GGA-PBE predicts that SnSi3Ge4 in Cc has an E − E(Cm order, 42% unlike pairs) of -4.873 meV per atom.

GGA-PBE gives Cr3PtSeTe3 in P3m1 a total magnetic moment per atom of 1.2 Bohr magnetons per atom.

HSE06@PBE gives Cs4HfSnCl12 in R-3m ((10-10)-plane biaxial strain: +3%, cell clamped out of plane) a theoretical energy gap of 4.4 eV.

PBE0@PBE predicts that an ultrathin sheet of AuHO2 (+1.5% uniaxial strain along the shortest lattice vector) has a theoretical energy gap of 3.6 eV.

PET-MAD-S 1.6 (machine-learned potential) predicts that HfTi2NbN4 in P4mm has a compression modulus of 234 GPa.

PET-OMat-S (machine-learned potential) predicts that Mn2NiS2Se in P3m1 ((11-20) biaxial strain, ε = -1%) has a volume per atom of 15 Å³/atom.

PET-OMAD-S (machine-learned potential) gives WMoN2 in Pmm2 ((001) biaxial strain, ε = +2%) (remark: without LO-TO splitting) a highest optical phonon frequency at Γ of 549 cm-1.

GGA-PBE gives CoAg2Cu in P-6m2 ((0001) biaxial strain, ε = -0.5%) a theoretical energy gap of 0.0 eV.

MACE-MPA-0 (machine-learned potential) predicts that Zn4TeO7 in F-43m has a G_H of 35.20 GPa, an isotropic Young's modulus in the Voigt–Reuss–Hill (VRH) scheme of 95.92 GPa, an elastic modulus C11 of 144.2 GPa, an elastic modulus C12 of 102.5 GPa, an elastic modulus C44 of 49.97 GPa and a Poisson's ratio ν_H in the Hill approximation of 0.363.

GGA-PBEsol gives CuZr in Pm-3m ((111) biaxial strain, ε = +3%) a total magnetic moment per atom of 0.0 Bohr magnetons per atom.

GGA-PBEsol gives SbGaB2N4 in Amm2 a theoretical energy gap of 0.0 eV.

GGA-PBEsol predicts that SrZrCo4Ge4 in C2/m ((010)-plane biaxial strain: +2.25%, cell clamped out of plane) has a near-Fermi-level density of states (DOS, window half-width ≈ 0.2 eV) of 0.690 states/eV per atom and an average in-plane stress (σ_xx + σ_yy)/2 (tensile > 0) of 6.217 GPa.

In the lab, unstrained MnCO3 (calcite, R-3c) shows an ordered moment of 5 μB (for Mn). r²SCAN gives rhodochrosite (MnCO3) in R-3c ((10-10) biaxial strain, ε = -0.5%) a highest spin moment of any atom of 4.560 μB, an E(ε) − E(0) of 0.333 meV per atom and an average in-plane stress (σ_xx + σ_yy)/2 (tensile > 0) of -0.874 GPa.

r²SCAN+D3(BJ) predicts that InGa3S4 in P3m1 (with the lattice vectors of InGa3Se4) has a theoretical smallest direct gap of 1.073 eV.

In experiments on unstrained Co3S4 (Fd-3m), the volume is 14.84 Å³/atom (diffraction). GGA-PBE predicts that Co3S4 in Fd-3m (-1.5% biaxial strain in the (110) plane) has a volume per atom of 14 Å³/atom.

LDA gives GaB3N2Sb2 in P3m1 an enthalpy of formation of 0.2 eV atom⁻¹.

MACE-MPA-0 (machine-learned potential) gives Ni2GeSi in P21/m ((001) biaxial strain, ε = -1%) an E(ε) − E(0) of 1.748 meV per atom and an average in-plane stress (σ_xx + σ_yy)/2 (tensile > 0) of -2.191 GPa.

r²SCAN+D3(BJ) predicts that CdZnCl2Br2 in Cm ((100) biaxial strain, ε = +3%) has a hole effective mass (harmonic mean over directions) of 1.486 m_0, an E(ε) − E(0) of 10.36 meV per atom and an average in-plane stress (σ_xx + σ_yy)/2 (tensile > 0) of 2.288 GPa.

PET-OMat-S (machine-learned potential) predicts that Mn2ZrWO8 in Amm2 has a min. optical phonon freq. at Γ (imag. as negative) of -167.9 cm-1.

GGA-PBEsol gives HfGe3O8 in Amm2 an enthalpy of formation of -2.0 eV atom⁻¹.

In the lab, PbTiO3 (P4mm) shows a highest zone-centre phonon of 626.8 cm⁻¹ (tetragonal perovskite, ceramic, 300 K, unpolarised Raman). GGA-PBEsol predicts that tetragonal PbTiO3 (remark: without LO-TO splitting) has a highest optical phonon frequency at Γ of 653 cm-1.

revTPSS gives WC-type NbN in P-6m2 ((10-10) biaxial strain, ε = -2.4%) a near-Fermi-level density of states (DOS, window half-width ≈ 0.2 eV) of 0.110 states/eV per atom, an E(ε) − E(0) of 30.41 meV per atom and an average in-plane stress (σ_xx + σ_yy)/2 (tensile > 0) of -19.09 GPa.

SevenNet-0 (machine-learned potential) gives ZrSiO4 in F-43m ((110) biaxial strain, ε = -1.5%) an E(ε) − E(0) of 3.344 meV per atom and an average in-plane stress (σ_xx + σ_yy)/2 (tensile > 0) of -1.452 GPa.

WC predicts that Ni in I4/mmm (remark: doubtful) has a near-Fermi-level density of states (DOS, window half-width ≈ 0.4 eV) of 2.121 states/eV per atom.

GFN1-xTB (tight binding) predicts that IrNi3Si4 in Cc has a G_H of 43.05 GPa, an isotropic Young's modulus in the Voigt–Reuss–Hill (VRH) scheme of 114.0 GPa, a Poisson's ratio ν_H in the Hill approximation of 0.325, a longitudinal sound velocity v_l (polycrystalline) of 4.864 km s⁻¹, a polycrystalline transverse sound velocity of 2.478 km s⁻¹ and a Θ_D (elastic) of 341.1 K.

SevenNet-l3i5 (machine-learned potential) gives InGaO3 in R3c (+1.6% uniaxial strain along [11-20], other dimensions held) an E(ε) − E(0) of 2.608 meV per atom and a stress along the uniaxial loading direction (positive for tension) of 4.482 GPa.

GGA-PBEsol gives WMoO6 in Pmm2 a min. optical phonon freq. at Γ (imag. as negative) of -290.4 cm-1.

r²SCAN gives SnGeS3Se in P1 a theoretical smallest direct gap of 2.352 eV.

CHGNet 0.3.0 (machine-learned potential) gives La2FeAlO6 in R-3 ((0001) biaxial strain, ε = +0.75%) (remark: not the ground state) a volume per atom of 12 Å³/atom.

GGA-PBEsol gives InSbS4 in Cmmm (2 GPa) (remark: doubtful) a near-Fermi-level density of states (DOS, window half-width ≈ 0.2 eV) of 0.199 states/eV per atom.

LDA gives cubic perovskite KNbO3 (+1.2% strain applied along the [111] axis) a theoretical smallest direct gap of 2.092 eV.

r²SCAN predicts that KAlGeO4 in P31c (remark: doubtful) has a hole effective mass (harmonic mean over directions) of 2.221 m_0.